First-principles data

| Compound | Space group | Method | Remark | Result | observed |
|---|---|---|---|---|---|
| K$_{6}$OBr$_{4}$ | R$\bar{3}$c | HSE06 hybrid DFT | - | calculated smallest valence-to-conduction band separation at the same k-point 3.04 eV; calculated SOC-corrected band gap 3.04 eV | - |
| Co(BrO$_{4}$)$_{2}$·6H$_{2}$O | P$\bar{3}$m1 | r²SCAN+rVV10 | - | calculated smallest valence-to-conduction band separation at the same k-point 1.26 eV | - |
| NaLa$_{2}$AlS$_{5}$ | Cmc2$_{1}$ | HSE06 hybrid DFT | - | calculated smallest valence-to-conduction band separation at the same k-point 2.31 eV; calculated SOC-corrected band gap 2.19 eV | - |
| Na$_{2}$YAcSe$_{4}$ | P2/m | HSE06 hybrid DFT | - | calculated smallest valence-to-conduction band separation at the same k-point 2.90 eV; calculated SOC-corrected band gap 2.71 eV; calculated lowest direct bandgap including spin-orbit interaction 2.74 eV | - |
| CaSn$_{2}$S$_{3}$ | P$\bar{3}$m1 | HSE06 hybrid DFT | - | calculated smallest valence-to-conduction band separation at the same k-point 0.89 eV; calculated SOC-corrected band gap 0.85 eV; calculated lowest direct bandgap including spin-orbit interaction 0.85 eV | - |
| Cs$_{2}$Cu$_{2}$ThTe$_{4}$ | C2/m | HSE06 hybrid DFT | - | calculated smallest valence-to-conduction band separation at the same k-point 1.04 eV; calculated SOC-corrected band gap 0.91 eV; calculated lowest direct bandgap including spin-orbit interaction 0.91 eV | - |
| Zn$_{2}$MnBr$_{8}$ | C2/m | HSE06 hybrid DFT | - | calculated smallest valence-to-conduction band separation at the same k-point 0.71 eV | - |
| CuCr3(PO4)4 | Pm | r²SCAN+U | - | calculated smallest valence-to-conduction band separation at the same k-point 0.41 eV | - |
| beta-Ba$_{3}$Ge$_{4}$ | - | HSE06 hybrid DFT | - | calculated smallest valence-to-conduction band separation at the same k-point 0.37 eV; calculated SOC-corrected band gap 0.31 eV; calculated lowest direct bandgap including spin-orbit interaction 0.36 eV | - |
| Na$_{2}$NiO$_{2}$ | Cmc2$_{1}$ | r²SCAN+U | - | calculated smallest valence-to-conduction band separation at the same k-point 2.67 eV | - |
| K$_{3}$Pr$_{2}$AcO$_{6}$ | C2/m | HSE06 hybrid DFT | 4f levels left out | calculated smallest valence-to-conduction band separation at the same k-point 5.04 eV; calculated SOC-corrected band gap 4.89 eV; calculated lowest direct bandgap including spin-orbit interaction 4.89 eV | - |
| Ba$_{2}$BiNbO$_{6}$ | R$\bar{3}$ | GW (G0W0 from r²SCAN) | - | calculated smallest valence-to-conduction band separation at the same k-point 3.47 eV; quasiparticle weight at the valence band maximum 0.77; Z(CBM) 0.79; calculated SOC-corrected band gap 3.08 eV; calculated lowest direct bandgap including spin-orbit interaction 3.12 eV | Ba2BiNbO6 (double perovskite, R-3): smallest direct gap 3.24 eV (film, UV-vis transmission and reflection), band gap 2.8 eV (film, 300 K, UV-vis-NIR absorption) |
| Cs$_{3}$Ga$_{4}$Al$_{5}$ | I$\bar{4}$m2 | HSE06 hybrid DFT | - | calculated smallest valence-to-conduction band separation at the same k-point 0.67 eV; calculated SOC-corrected band gap 0.31 eV | - |
| Sm4Ge3S12 | R3c | HSE06 hybrid DFT | 4f levels left out | calculated smallest valence-to-conduction band separation at the same k-point 3.00 eV | - |
| LaGa$_{2}$Br$_{5}$ | C2/c | HSE06 hybrid DFT | - | calculated smallest valence-to-conduction band separation at the same k-point 3.15 eV; calculated SOC-corrected band gap 3.12 eV | - |
| MgMnB$_{2}$O$_{5}$ | P$\bar{1}$ | HSE06 hybrid DFT | - | calculated smallest valence-to-conduction band separation at the same k-point 5.11 eV | - |
| Pb$_{2}$OBrF | Cmme | r2SCAN meta-GGA | - | calculated smallest valence-to-conduction band separation at the same k-point 3.07 eV; calculated SOC-corrected band gap 2.54 eV | - |
| CrO | Cccm | r²SCAN+U | - | calculated smallest valence-to-conduction band separation at the same k-point 1.74 eV | - |
| Rb$_{4}$AgBr$_{5}$ | I4 | HSE06 hybrid DFT | - | calculated smallest valence-to-conduction band separation at the same k-point 4.21 eV; calculated SOC-corrected band gap 4.18 eV | - |
| P2Se | Cm | HSE06 hybrid DFT | - | calculated smallest valence-to-conduction band separation at the same k-point 1.62 eV; calculated SOC-corrected band gap 1.04 eV | - |
| C8H24Br2N4 | P21/c | HSE06 hybrid DFT | - | calculated smallest valence-to-conduction band separation at the same k-point 6.22 eV; calculated SOC-corrected band gap 6.19 eV | - |
| C$_{14}$H$_{20}$Co$_{3}$N$_{22}$O$_{10}$ | P$\bar{1}$ | HSE06 hybrid DFT | - | calculated smallest valence-to-conduction band separation at the same k-point 3.94 eV | - |
| Ag$_{3}$PO$_{4}$ | Pmn2$_{1}$ | HSE06 hybrid DFT | - | calculated smallest valence-to-conduction band separation at the same k-point 1.88 eV; calculated SOC-corrected band gap 1.85 eV | - |
| Cs$_{2}$ReBr$_{4}$Cl$_{2}$ | C2/m | HSE06 hybrid DFT | - | calculated smallest valence-to-conduction band separation at the same k-point 2.92 eV | - |